First-principles data

When P_O (site 2 of 3) in orthorhombic LaBiAl2O6 in Imm2, #44 (4.17% P-doped) is calculated with HSE, the calculated widest gap near the Fermi level is 1.366 eV, the net spin moment of the cell is 1 μB and the largest spin moment on one atom is 0.269 μB.
We ran r²SCAN on orthorhombic YTaN2 in Pnma, #62 and found that its density of states within about 0.4 eV of the Fermi level is 0.184 states/eV per atom.
When Sn_In in tetragonal LaPd6In in P4/mmm, #123 (substituted fraction x = 1/4) is calculated with GGA-PBEsol, the substitution energy is -0.39 eV.
We ran r²SCAN on Al_Co in tetragonal CoSn2 in I4/mcm, #140 (substituted fraction x = 1/8) and found that its lattice constant a is 6.389 Å, its lattice constant c is 5.490 Å, its mean distance from the doped site to its 10 nearest neighbours is 2.795 Å and its change in volume per atom is 3.668 %.
When a two-dimensional (2D) nanosheet of HfTiSnS6 is calculated with HSE (remark: doubtful), the ionization potential is 7.00 eV.
When orthorhombic Fe5Ni6Ge in Immm, #71 is calculated with GGA-PBEsol, the longitudinal speed of sound in a polycrystal is 6.115 km/s, the transverse speed of sound in a polycrystal is 3.240 km/s and the elastic Debye temperature is 486.2 K.
Measurements on Sr2VO4 (I4/mmm) find a band gap of 0.2 eV (film, optical conductivity). We ran HSE12s on the (100) surface of α-Sr2VO4 in I4/mmm (9.4 Å film) and found that its calculated band gap is 0.00 eV.
When Cd_Bi (site 2 of 2) in rhombohedral ScBi2InO6 in R3, #146 (substituted fraction x = 1/8) is calculated with HSE, the calculated widest gap near the Fermi level is 4.035 eV and the calculated gap between filled and empty levels is 0.000 eV.
We ran SevenNet-0 (machine-learned potential) on a neutral Zn vacancy (12-fold site) in ScCu2Zn10 in P-1 (26-atom cell, from the pure elements) and found that its defect formation energy is 0.64 eV.
When an orthorhombic Bi2SeO6(1 1 0) slab in Ccce, #68 (film thickness 10.7 Å) is calculated with HISS+SOC, the calculated band gap is 4.20 eV.
When the (010) surface of NbCoGe in Pnma (7.4 Å film) is calculated with r²SCAN, the work function is 4.58 eV.
When Al_Ge (4-fold site) in orthorhombic La2Zn4SnGe3 in C222, #21 (substituted fraction x = 1/9) is calculated with HSE, the density of states within about 0.4 eV of the Fermi level is 0.323 states/eV per atom.
When P_O in pyrite-type PbO2 (substituted fraction x = 1/16) is calculated with r2SCAN+rVV10, the substitution energy is 2.20 eV.
When a rhombohedral YScCS(11-20) slab in R3m, #160 (film thickness 3.6 Å) is calculated with MACE-MPA-0 (machine-learned potential), the surface energy is 1.22 J/m².
When an orthorhombic RbKAuAs(1 1 0) slab in Ama2, #40 (film thickness 4.9 Å) is calculated with GGA-PBEsol, the ionization potential is 2.40 eV.
When tetragonal CaSc2Pt3 in P4/mmm, #123 is calculated with r2SCAN+SOC, the density of states within about 0.4 eV of the Fermi level is 0.484 states/eV per atom.
When perovskite RbCaH3 is calculated with PET-OMat-S+D3(BJ) (machine-learned potential), the longitudinal speed of sound in a polycrystal is 4.716 km/s, the transverse speed of sound in a polycrystal is 2.938 km/s and the elastic Debye temperature is 368.2 K.
We ran r²SCAN on neutral Se_Sn in a sheet of PdSnSe4 (supercell size: 36 atoms, reference: pure elements) and found that its defect formation energy is 2.00 eV.
We ran HSE on neutral Vac_O (site 3 of 3) in monoclinic CaSe2O5 in C2/c, #15 (supercell size: 32 atoms, reference: pure elements) and found that its defect formation energy is 2.20 eV.
We ran GGA-PBEsol on a tetragonal Sc2FeAl4Ge2(1 0 0) slab in I4/mmm, #139 (film thickness 4.0 Å) and found that its calculated band gap is 0.00 eV.
We ran GGA-PBEsol on Ni4Au2Ag3 in C2/m and found that its volume is 13.9 Å³ per atom.
When a monoclinic In4GaAs3Sb2(0 1 0) slab in Cm, #8 (film thickness 4.4 Å) is calculated with PBEsol+D3(BJ), the calculated band gap is 1.36 eV.
We ran WC on PdAl2 in Fm-3m and found that its density of states within about 0.4 eV of the Fermi level is 0.386 states/eV per atom.
We ran r2SCAN+SOC on an orthorhombic Sr2Pd(0 0 1) slab in Pnma, #62 (film thickness 14.5 Å) and found that its density of states within about 0.4 eV of the Fermi level is 0.565 states/eV per atom.